Computed values

| compound | space group | system | method | result | experiment |
|---|---|---|---|---|---|
| CoSb₂ | Pa3̄, cubic | - | PBE | computed energy gap 0.0 eV | CoSb2 (P21/c): band gap = 0.17 eV (thermal gap) |
| GaInO₆Sc₂ | P3̄m1, trigonal | under uniaxial strain of +3% in the [112̄0] direction | PBE | average electron effective mass 0.29 m₀ | - |
| CCsNS | Pnma, orthorhombic | -1% (001) biaxial strain | PET-OMat-S (machine-learned potential) | cell volume per atom 28 Å³/atom | unstrained CCsNS (Pnma): volume = 26.31 Å³/atom (diffraction) |
| cubic BaTiO3 | Pm-3m | at 4 GPa | MACE-MPA-0 (machine-learned potential) | cell volume per atom 13 Å³/atom | BaTiO3 (Pm-3m) at ambient pressure: volume = 12.86 Å³/atom (diffraction) |
| C₃Ge₂Si₄Sn | I4̄m2, tetragonal | - | PBE | formation energy 0.4 eV atom⁻¹ | - |
| ZrSe2 | - | sheet, -1.2% uniaxial strain along a shortest lattice vector | PBE | E(ε) − E(0) 1.212 meV per atom; σ2D (uniaxial, tensile positive) -0.769 N/m | - |
| rock salt InN | - | - | CHGNet 0.3.0 (machine-learned potential) | bulk elastic modulus 99 GPa | bulk modulus = 163 GPa (rock-salt, high-pressure phase, zero-pressure value, energy-dispersive XRD) |
| GeO₈Sn₃ | C2/m, monoclinic | +3% (001) biaxial strain | PET-OMat-S (machine-learned potential) | cell volume per atom 12 Å³/atom | - |
| Al₅CoCu₃ | P2/m, monoclinic | P = 6 GPa | PBEsol | average DOS within approximately ±0.2 eV of the Fermi level 0.429 states/eV per atom; spin polarisation near the Fermi level -3.30 % | - |
| CdMgTe₂ | R3m, rhombohedral | -3% (0001) biaxial strain | HSE06@PBE | computed energy gap 2.1 eV | - |
| C₃SiSn₄ | Pmm2, orthorhombic | - | PBE | mass density 5.826 g/cm^3; mean nearest-neighbor separation 2.212 Å; cell parameter a 2.940 Å; lattice constant b 3.576 Å; unit-cell edge length c 14.61 Å; mean first-shell distance at the Sn site 2.454 Å | - |
| Hg₂SSe | P3m1, trigonal | - | PBEsol | mass density 7.802 g/cm^3; mean nearest-neighbor separation 2.590 Å; cell parameter a 4.253 Å; ⟨d⟩ from the Hg site to its 4 NNs 2.607 Å | - |
| CdCu₂ | I4/mmm, tetragonal | - | PET-MAD-S 1.6 (machine-learned potential) | cell volume per atom 14 Å³/atom | - |
| CdSeTeZn | Pmm2, orthorhombic | -1.6% (100) biaxial strain | PBE | longest Zn bond length in the first coordination shell 2.638 Å; out-of-plane strain normal to (100) 1.383 % | - |
| HfSe₄Zr | C2/m, monoclinic | +1.5% (100) biaxial strain | PET-OMat-S+D3(BJ) (machine-learned potential) | cell volume per atom 25 Å³/atom | - |
| Hf₃N₄Ti | Pmm2, orthorhombic | - | PBE | cell volume per atom 11 Å³/atom | - |
| La₂NiSb₄Zn | P4̄m2, tetragonal | (110)-plane biaxial strain: -2.4%, cell clamped out of plane | SevenNet-0 (machine-learned potential) | E(ε) − E(0) 12.87 meV per atom; mean biaxial stress (tension positive) -3.624 GPa | - |
| bcc Co | - | - | LDA | average DOS within approximately ±0.2 eV of the Fermi level 1.565 states/eV per atom; Fermi velocity averaged over the Fermi surface 2.918 10⁵ m/s; spin polarisation near the Fermi level -80.38 %; largest on-site spin moment 1.642 μ_B | Co (Im-3m): ordered moment = 1.7 μB (film, for Co) |
| NbSe₄Y | P6̄m2, hexagonal | keeping the ScNbSe₄ lattice | LDA (VWN) | average DOS within approximately ±0.2 eV of the Fermi level 1.004 states/eV per atom | - |
| Ge₃N₈Si₃ | R3, rhombohedral | - | HSE06@PBE | computed lowest direct bandgap 4.691 eV | - |
| CoNiTe2 | P-3m1 | at 10 GPa | LDA | computed energy gap 0.0 eV | - |
| MoReS₂Se₂ | P3m1, trigonal | - | rev-vdW-DF2 | cell volume per atom 19 Å³/atom | - |
| AlAsGaSb | R3m, rhombohedral | P = 3 GPa | PBE0@PBE | computed energy gap 1.7 eV | - |
| GeSi7C8 | P3m1 | - | GFN1-xTB (tight binding) | polycrystalline transverse sound velocity 6.302 km/s; θD from elastic constants 923.1 K | - |